Simulation summary

GeSb2S4 (I-4m2) by r²SCAN+rVV10 => volume 22.7 Å^3/atom
MgHf₂Pt₄Zn intermetallic (R3̄m) by r²SCAN => volume 16.6 Å^3/atom
magnesium silver aluminum sulfide Mg₂AgAlS₄ (I4̄) by r²SCAN => volume 21.9 Å^3/atom
Tl₃Bi₃Te₅Se (Cm) by HISS => volume 34.7 Å^3/atom
hafnium niobium oxide Hf₃NbO₈ (Cmmm) by r²SCAN => volume 10.7 Å^3/atom
CuCo₄ intermetallic (I4/m) by PET-OMat-S (machine-learned potential) => volume 11.0 Å^3/atom
sodium beryllium arsenide NaBeAs (P6₃/mmc), +2% biaxial strain in the (10-10) plane by r²SCAN => volume 19.3 Å^3/atom; vs expt.: unstrained NaBeAs (P63/mmc): volume 18.85 Å³/atom (diffraction)
vysotskite (PdS) (P42/m), +2.4% uniaxial strain along [100] by BEEF-vdW => volume 18.2 Å^3/atom; vs expt.: unstrained PdS (P42/m): volume 17.07 Å³/atom (diffraction)
hafnium zirconium platinum germanide HfZr₂Pt₄Ge₄ (Immm) by r²SCAN => volume 17.1 Å^3/atom
BAlPSb (Pmm2) by r²SCAN => volume 18.9 Å^3/atom
Sr4Ir4Ga2PbGe (I4mm) by PET-OMAD-S (machine-learned potential) => volume 23.6 Å^3/atom
TiMoCo₆ intermetallic (I4/mmm) by EAM (force field) => volume 12.5 Å^3/atom